Calculated properties

| Compound | Space group | Case | Theory | Remark | Result | experiment |
|---|---|---|---|---|---|---|
| rocksalt hafnium mononitride | - | - | DFT-PBE | - | density of states within about 0.4 eV of the Fermi energy 0.298 states/eV per atom | - |
| B1 yttrium monosulphide | - | (001) surface plane, d$_{slab}$ = 5.5 Å | DFT-r2SCAN | - | density of states within about 0.2 eV of the Fermi energy 0.345 states/eV per atom | - |
| SbFeO$_{3}$ | R3c | neutral point defect V$_\text{Sb}$, 30-atom simulation cell | B3LYP | - | theoretical largest energy gap near the Fermi level 1.485 eV; theoretical E$_{gap}$ (HOMO-LUMO) 0.000 eV; maximum spin magnetic moment on a single atom 4.090 μB | - |
| Pb$_{4}$SOSeTe | P2/m | - | MACE-MPA-0 (machine-learned potential) | - | Debye temperature Θ$_{D}$ from the average sound velocity 151.7 K | - |
| tetragonal rutile vanadium(IV) oxide | - | - | DFT-PBE | - | average volume per atom 10 A^3/atom | volume = 9.77 Å³/atom (diffraction) |
| Ga5As4Sb | Cm | - | DFT-PBEsol | - | average volume per atom 24 A^3/atom | - |
| t-elemental selenium | - | point defect Sb$_\text{Se}$, on 1 of 27 sublattice sites | MACE-MPA-0+D3(BJ) (machine-learned potential) | - | substitution energy 0.0 eV | - |
| VNb$_{2}$HfC$_{4}$ | R3m | (11$\bar{2}$0) surface plane, d$_{slab}$ = 6.3 Å | DFT-r2SCAN | - | theoretical band-gap energy 0.0 eV | - |
| α-gallium(II) telluride | - | two-dimensional structure, 1L | DFT (LDA) | - | CBM depth below vacuum 3.6 eV | - |
| WSSe | R3m | sheet, 3 layers | HSE06@PBE | doubtful | VBM depth below vacuum 5.8 eV | - |
| SnPtCdLi | F$\bar{4}$3m | (110) surface plane, d$_{slab}$ = 6.9 Å | WC | - | theoretical band-gap energy 0.0 eV | - |
| In$_{3}$P$_{2}$Sb | I$\bar{4}$m2 | (100) surface plane, d$_{slab}$ = 4.3 Å | DFT-PBEsol | - | CBM depth below vacuum 3.7 eV | - |